First-principles data

With HSE06, we obtain for MnCu$_{3}$Te$_{4}$ (space group P$\bar{4}$3m) a calculated band gap of 0.0 eV.

With r2SCAN+rVV10, we obtain for Cs3PaSe4 (space group Cmmm) a calculated band gap of 1.4 eV.

Calculations on ScY$_{2}$Tl$_{3}$S$_{6}$ (space group C2/m) with HSE06 yield a calculated band gap of 1.8 eV.

With HSE06, we obtain for C4H14N2O7S2Zn (space group P-1) a calculated band gap of 6.2 eV.

Calculations on Pb$_{2}$CaCl$_{6}$ (space group P4$_{2}$/mnm) with HSE06 yield a calculated band gap of 4.6 eV.

Calculations on CdMgS$_{2}$ (space group R$\bar{3}$m) with HSE06 yield a calculated band gap of 2.4 eV.

Calculations on La2MgCu3Ge4 (space group P-4m2) with r2SCAN yield a calculated band gap of 0.0 eV.

Calculations on dipotassium monofluorophosphate (space group Pnma) with r2SCAN yield a calculated band gap of 5.3 eV.

With HSE06, we obtain for AgAcOS (space group P4/nmm) a calculated band gap of 2.2 eV.

Calculations on Sc13Mg2 (space group P-1) with r2SCAN yield a calculated band gap of 0.0 eV.

With HSE06, we obtain for C$_{12}$H$_{20}$Cl$_{2}$N$_{2}$OPt (space group P$\bar{1}$) a calculated band gap of 4.2 eV.

Calculations on NiCo$_{6}$La$_{12}$ (space group Im$\bar{3}$) with r2SCAN yield a calculated band gap of 0.0 eV.

With r2SCAN, we obtain for NbRuSr$_{2}$O$_{6}$ (space group P4/mmm) a calculated band gap of 0.0 eV.

Calculations on PtCu4Si (space group C2/m) with HSE06 yield a calculated band gap of 0.0 eV.

As measured, Mn2V2O7 (C2/m) has a band gap of 1.75 eV (beta, monoclinic thortveitite-like, powder, UV-vis diffuse reflectance). Calculations on beta-manganese(II) pyrovanadate (space group C2/m) with GW (G₀W₀@r2SCAN) yield a calculated band gap of 1.9 eV.

When Cu2V2O7 (C2/c) is measured, the band gap is 2.22 eV (powder, diffuse reflectance). With HSE06, we obtain for Cu2V2O7 (space group P-1) a calculated band gap of 3.4 eV.

With HSE06, we obtain for InEuI$_{3}$ (space group Cmcm) a calculated band gap of 2.8 eV.

With HSE06, we obtain for Ba3AgO (space group C2/m) a calculated band gap of 0.0 eV.

With HSE06, we obtain for AcSBr (space group P21/c) a calculated band gap of 4.1 eV.

Calculations on RhFeV$_{2}$ (space group Pmma) with r2SCAN yield a calculated band gap of 0.0 eV.

With r2SCAN, we obtain for In$_{3}$V$_{2}$Nb$_{4}$C$_{3}$ (space group C2/c) a calculated band gap of 0.0 eV.

With HSE06, we obtain for PmCeCs$_{2}$Se$_{4}$ (space group P2/m) (remark: 4f levels left out) a calculated band gap of 2.7 eV.

With GW (G₀W₀@r2SCAN), we obtain for angelellite (Fe4O3(AsO4)2) (space group P-1) a calculated band gap of 2.6 eV.

Calculations on Na$_{4}$MgS$_{6}$C$_{6}$N$_{6}$ (space group P$\bar{3}$1c) with HSE06 yield a calculated band gap of 5.4 eV.